Computed values

crystal; symmetry; functional; atomic volume [Å³/atom]; lab value
YbCd6; I23, cubic; LDA; 20.8; volume = 22.76 Å³/atom (diffraction)
Magnéli phase V5O9; P-1, triclinic; HSE06+D3; 9.9; volume = 10.00 Å³/atom (diffraction)
OsGe2; C2/m; PBEsol; 15.5; -
orthorhombic lanthanum ferrite; -; PBE; 12.4; volume = 12.10 Å³/atom (50 K, diffraction)
rock-salt manganese(II) oxide; -; BLYP; 11.3; volume = 10.96 Å³/atom (diffraction)
YAuGe; P6_3mc, hexagonal; r²SCAN+D3; 20.6; volume = 20.52 Å³/atom (diffraction)
Cs3Sb2Br9; P-3m1; HSE06; 40.1; volume = 37.80 Å³/atom (diffraction)
CsCl-type YIr; -; HSE06; 20.2; volume = 19.65 Å³/atom (diffraction)
monoclinic GeP; C2/m; r²SCAN-L; 22.6; volume = 20.75 Å³/atom (90 K, diffraction)
rubidium iron molybdate; P-3m1, trigonal; AM05; 18.2; -
olivine-type Cd2GeO4; Pnma; HSEsol; 13.4; volume = 13.54 Å³/atom (diffraction)
rock-salt hafnium nitride; Fm-3m, cubic; BEEF-vdW; 11.8; volume = 11.53 Å³/atom (diffraction)
rock-salt sodium hydride; -; HSE06+D3; 12.6; volume = 14.53 Å³/atom (diffraction)
NaAlGe; P4/nmm; PBE; 21.7; volume = 21.46 Å³/atom (diffraction)
RhSi; P21/c; rVV10; 13.8; volume = 13.04 Å³/atom (diffraction)
hexagonal hafnium diboride; -; SCAN; 9.8; volume = 9.90 Å³/atom (diffraction)